Calculated properties

Compound, Space group, experiment, Method, Cell volume per atom [Å³ per atom]
cesium rubidium zinc fluoride Cs3RbZn2F9, P-3m1, -, r²SCAN, 17.6
ZnPdF4, I-4, -, r²SCAN, 13.3
V5Pd4Pt intermetallic, P4/mmm, -, r²SCAN, 14.2
VNi2Zn intermetallic, Fm-3m, -, r²SCAN, 11.7
CrNi12Cu3 intermetallic, P4/mmm, -, r²SCAN, 10.8
NbRh2Au, Pmmn, -, r²SCAN, 15.4
Ta4Mo3Fe intermetallic, Pmmm, -, r²SCAN, 16.1
Ta2Pd9Ga intermetallic, P4/mmm, -, r²SCAN, 15.1
MgMn2AsO4, C2/c, -, r2SCAN+U, 11.6
ZrTi5Mn4 intermetallic, P4/mmm, -, r²SCAN, 14.9
lanthanum ruthenium germanide LaRuGe2, P2_1/m, -, r²SCAN, 20.7
Fr2AuOH, P2_1/m, -, r2SCAN+rVV10, 30.0
CaAu2Si, Cmcm, -, r²SCAN, 20.9
Sc12Co5Ga intermetallic, Immm, -, r²SCAN, 19.1
rubidium hafnium oxide Rb4Hf5O12, P-3m1, -, r²SCAN, 14.7
vanadium molybdenum silicide V5MoSi2, P-4m2, -, r²SCAN, 13.1
C6H16F4N2Si, P2_1, "volume 8.25 Å³/atom (120 K, diffraction)", r2SCAN+rVV10, 7.8
Hf4CoGa, I422, -, r²SCAN, 18.7
francium barium arsenide FrBaAs, Pnma, -, r2SCAN+rVV10, 41.2
Ca2Sn (dicalcium stannide), P6_3/mmc, -, r²SCAN, 30.0
C8H6O4, P2_1/c, "volume 9.52 Å³/atom (173 K, diffraction)", r2SCAN+rVV10, 9.1
PbCd(CO3)2, R-3, -, r²SCAN, 13.1
Fr5NbS4Cl2, Amm2, -, r2SCAN+rVV10, 41.3
Ta5B2P, I4/mcm, -, r²SCAN, 13.6